compound	symmetry	case	method	remark	result	lab value
AgGaOS	No. 25	-1.2% biaxial strain in the (010) plane	PET-MAD-S 1.6 (machine-learned potential)	-	E_strained − E_unstrained 2.762 meV/atom; mean biaxial stress (tension positive) -2.075 GPa	-
Al4CaSi4Sr	No. 10	-3% biaxial strain in the (001) plane	MACE-MPA-0 (machine-learned potential)	-	E_strained − E_unstrained 14.83 meV/atom; mean biaxial stress (tension positive) -3.804 GPa	-
MnSnS2	C2/m	-	LDA	-	largest single-site spin moment (m_max) 4.343 μ_B	-
GaIn3O6	No. 146	+2% biaxial strain in the (0001) plane	PBEsol	doubtful	directional harmonic mean hole mass ⟨1/m_h*⟩⁻¹ 2.551 m_e; E_strained − E_unstrained 9.633 meV/atom	-
CaO6Sn2Sr	No. 225	-	r2SCAN	-	average volume per atom 13 A^3/atom	-
bismuth trisulfide (Bi2S3)	-	2D sheet	HSEsol	-	ionization potential 6.4 eV	-
NiPdSi2	No. 11	+1% biaxial strain in the (001) plane, other dimensions held	PET-OMAD-S (machine-learned potential)	-	E_strained − E_unstrained 3.083 meV/atom; mean biaxial stress (tension positive) 3.643 GPa	-
C6Lu2Mn21	No. 225	-	PBE	-	E_form 0.0 eV atom⁻¹	-
HfO3SZr	No. 25	-	PBE0@PBE	-	computed E_g 3.6 eV	-
Cr2N4TiZr	No. 10	-	r2SCAN	doubtful	computed E_g 0.0 eV	-
AlHf2NbO8	No. 82	-	PBEsol	-	directional harmonic mean hole mass ⟨1/m_h*⟩⁻¹ 1.980 m_e	-
C15 TiCo2	Fd-3m	-	PBEsol	doubtful	average volume per atom 12 A^3/atom	volume = 12.55 Å³/atom (diffraction)